DFT results

Within r2SCAN, tetragonal Ga<sub>7</sub>N<sub>5</sub>P<sub>2</sub> in I-4m2 (-1% strain applied along the [001] axis) is found to have a lattice constant a of 3.407 Å, a lattice parameter c of 32.71 Å, a theoretical density of 5.423 g cm⁻³, an average distance from each atom to its closest neighbor of 2.035 Å, a shortest P–X distance (X in the first shell) of 2.259 Å and a largest P–ligand distance in the first coordination shell of 2.259 Å.
Within PBEsol, tetragonal MoCo<sub>2</sub>Pt in I4/mmm (under 5 GPa pressure) is found to have a relative change in volume ΔV/V<sub>0</sub> of -1.815 %.
Within HSE06, tetragonal InTe in I4/mcm (+1.6% strain applied along the [001] axis) is found to have a calculated electronic band gap of 0.33 eV. Experiment gives unstrained InTe (I4/mcm) a band gap of 0.22 eV (polycrystal, optical absorption).
Within PBEsol, rhombohedral ordered Ga<sub>0.8</sub>Al<sub>0.2</sub>P in R3m (biaxially strained by +2.4% in the (0001) plane, cell otherwise fixed) is found to have an effective mass of electrons of 0.19 mₑ.